First-principles data

AlCu2InSe4 (space group No. 121); PET-OMat-S (machine-learned potential); elastic tensor component C44 32.76 GPa; ν (Hill average) 0.322; speed of sound (longitudinal, polycrystalline) 4.197 km s⁻¹; polycrystalline shear wave velocity 2.152 km s⁻¹; elastic Debye temperature θD 249.9 K
BiLi2ScTe4 (space group No. 10); r²SCAN; hole effective mass mh* harmonically averaged over directions 0.265 m₀
Al3Ge3Nb2Ni4 (space group No. 139); optB88-vdW; density of electronic states g(E) within roughly 0.4 eV on either side of the Fermi level 0.368 states/eV per atom
Ca2O4Pd (space group No. 65); HSE; ΔEf -2.0 eV atom⁻¹
Mo4Ag (space group I4/m); r²SCAN+SOC; density of electronic states g(E) within roughly 0.2 eV on either side of the Fermi level 0.894 states/eV per atom
P2Ru3Ti2 (space group No. 160); HSE; calculated lowest direct band-gap energy E_dir 1.436 eV
Rb2LiGaF6 (space group Fm-3m); r²SCAN; cell parameter a 8.155 Å; mass per unit volume 4.429 g cm⁻³; ⟨dNN⟩ 2.133 Å [expt.: a = 8.208 Å (powder, X-ray diffraction)]
CoMoSi (space group No. 189), on the lattice of TiCoSi; HISS (remark: doubtful: the average over energy may be far from the value at the Fermi level itself, and can even change the other way); density of electronic states g(E) within roughly 0.2 eV on either side of the Fermi level 0.422 states/eV per atom
AsCaNi4P2 (space group No. 123); HSE; calculated band gap Eg 0.0 eV
AgCu2O6ScY2 (space group No. 5); DFT-LDA (remark: doubtful: it includes the strain energy of another functional's geometry); mixing energy relative to Y2ScCu3O6 and Y2ScAg3O6 in the C2/m structure 12.92 meV atom⁻¹
Al2BLuOs2 (space group No. 123); HSE; softest optical mode frequency at q = 0 (negative if unstable) 23.35 cm^-1
S2Si (space group No. 154), at 3 GPa; HISS (remark: without LO-TO splitting); highest phonon wavenumber at q = 0 (without LO–TO splitting) 589 cm^-1 [expt.: S2Si (bulk chain structure of edge-sharing tetrahedra, Ibam) at ambient pressure: highest zone-centre phonon 630 cm⁻¹ (Raman)]